DFT results

crystal, symmetry, case, method, remark, result, expt.
PtNiAl3, P3m1, at 16 GPa, r²SCAN, -, N(E) within ~0.2 eV of EF 0.179 states/eV per atom, -
MgIn2N2F2, F-43m, -, GGA-PBE, -, volume 15.2 A^3/atom, -
GeO2, I-4m2, under biaxial strain of +2% in the (100) plane, PET-MAD-S 1.6 (machine-learned potential), -, volume 17.4 A^3/atom, unstrained GeO2 (P42/mnm): volume = 9.26 Å³/atom (diffraction)
Ni2H, R-3m, non-spin-polarized, r²SCAN, doubtful, N(E) within ~0.4 eV of EF 1.038 states/eV per atom, -
calcite-type InBO3, -, -, WC, -, theoretical minimum direct band gap 3.283 eV, -
ordered In0.75Al0.25N, R3m, -, GGA-PBEsol, doubtful: the gap is so narrow that the bands may be crossed or inverted, theoretical minimum direct band gap 0.080 eV, -
Li2FeHfF8, I-4, -, r²SCAN, -, net spin moment 0.33 μB per atom, -
Fe7PtPd6, P4/mmm, -, PW91, doubtful: it includes the strain energy of another functional's geometry, heat of formation -0.09 eV per atom, -